First-principles data

| Crystal | Symmetry | Functional | Result | observed |
|---|---|---|---|---|
| KH | Fm-3m | PET-OMat-S (machine-learned potential) | formation energy -0.22 eV per atom | formation enthalpy = -57.7 kJ/mol (powder, tabulated standard enthalpy of formation) |
| Li<sub>8</sub>PbO<sub>6</sub> | R-3 | HSE06@PBE | theoretical band gap 4.05 eV | - |
| ZrMnCoAl | F-43m | PBE | density of states at the Fermi level 1.322 states/eV per atom; mean Fermi velocity 1.374 10⁵ m/s; spin polarisation near the Fermi level -93.27 %; largest spin moment on one atom 0.942 μB | - |
| WCr3O8 | Pm | PET-OMat-S (machine-learned potential) | volume 11.8 Å³ per atom | - |